Computed values

1. Ag₃Cu₄ (space group I4/mmm): WC computed band gap 0.0 eV
2. TiNbMo₃Al₃ (space group Pmm2): PET-OMat-S (machine-learned potential) shear modulus (Hill average) 64.34 GPa, Young's modulus (Hill average) 170.3 GPa, Poisson's ratio (Hill average) 0.324, longitudinal speed of sound in a polycrystal 6.096 km/s, transverse speed of sound in a polycrystal 3.114 km/s, elastic Debye temperature 412.7 K
3. TaTiCo₄Al₂ (space group P4/mmm): PBEsol+DMFT computed band gap 0.0 eV
4. NaCl-type ZnS, under biaxial strain of -0.8% in the (001) plane: r²SCAN volume 16 Å³/atom; vs experimental value: unstrained ZnS (P63mc): volume 19.81 Å³/atom (diffraction)
5. In3Al2B3P8 (space group P222), +1% biaxial strain in the (010) plane: r²SCAN longest distance from P to its first shell of neighbours 2.483 Å, strain normal to the (010) plane -0.950 %
6. TiRe2S4Se2 (space group P3m1): r2SCAN+D3(BJ) density 6.517 g/cm³, mean distance to the nearest neighbour 2.439 Å, lattice constant a 3.334 Å, lattice constant c 18.70 Å, mean distance from the Ti site to its 6 nearest neighbours 2.526 Å
7. C₄H₈N₂O₄ (space group C2/m): HSE06+D3 computed smallest direct gap 4.582 eV
8. C2H6N4Se2 (space group P21/c), +1.5% biaxial strain in the (001) plane: r2SCAN+D3(BJ) longest distance from C to its first shell of neighbours 1.485 Å
9. AuAlSe₂ (space group R3m): HSE computed band gap 0.0 eV
10. Hg₄Ag (space group I4/m): r²SCAN density of states within about 0.2 eV of the Fermi level 0.270 states/eV per atom
11. La₂Rh₃Cd (space group R-3m), with the lattice vectors of La₂Rh₃Zn: HSE density of states within about 0.2 eV of the Fermi level 0.360 states/eV per atom, shear modulus (Hill average) 47.05 GPa, Young's modulus (Hill average) 127.1 GPa, elastic constant C11 194.7 GPa, elastic constant C12 74.14 GPa, elastic constant C13 128.0 GPa
12. SrRhPdO₆ (space group P312): N12 volume 14 Å³/atom
13. Rb₂AgRuF₆ (space group Fm-3m): r²SCAN density 4.932 g/cm³, mean distance to the nearest neighbour 2.260 Å, lattice constant a 8.729 Å, mean distance from the Ag site to its 6 nearest neighbours 2.356 Å
14. C4H9NO2Se (space group P-1), at 6 GPa: rVV10 (remark: doubtful: the cell isn't fully relaxed) volume 8 Å³/atom
15. ScAuSn (space group Pnma): revTPSS (remark: doubtful: it includes the strain energy of another functional's geometry) energy relative to the P-62m structure 4.28 meV/atom
16. Co₂Cu₃In₅ (space group P3m1), at a pressure of 16 GPa: r²SCAN computed band gap 0.0 eV
17. AsSb₅ (space group Cm): rev-vdW-DF2 density of states within about 0.2 eV of the Fermi level 0.140 states/eV per atom
18. Li₂SrGeSe₄ (space group I-42m): GGA-PBEsol shear modulus (Hill average) 19.43 GPa, Young's modulus (Hill average) 49.66 GPa, elastic constant C11 71.55 GPa, elastic constant C12 26.02 GPa, elastic constant C13 25.02 GPa
19. Cu3NbSe4 (space group I-42m): PET-OMAD-S (machine-learned potential) volume 21 Å³/atom
20. NiSeTe (space group P2₁3), at a pressure of 5 GPa: PET-OMat-S (machine-learned potential) volume 19 Å³/atom
21. Sn₃Pb₂Si₃ (space group P3m1), at a pressure of 1 GPa: PBEsol+D3 computed band gap 0.0 eV
22. RuFeP2 (space group P21/m): GGA-PBEsol net moment 0.1 μB/atom
23. GeH₃Cl (space group Cmc2₁), at a pressure of 1 GPa: HSE06+D3 (remark: doubtful) hole mass (harmonic mean over directions) 1.276 m_e
24. TlCdCrBr₆ (space group P312), with the lattice vectors of TlCdCrCl₆: rMS-RPBEl largest spin moment on one atom 2.959 μB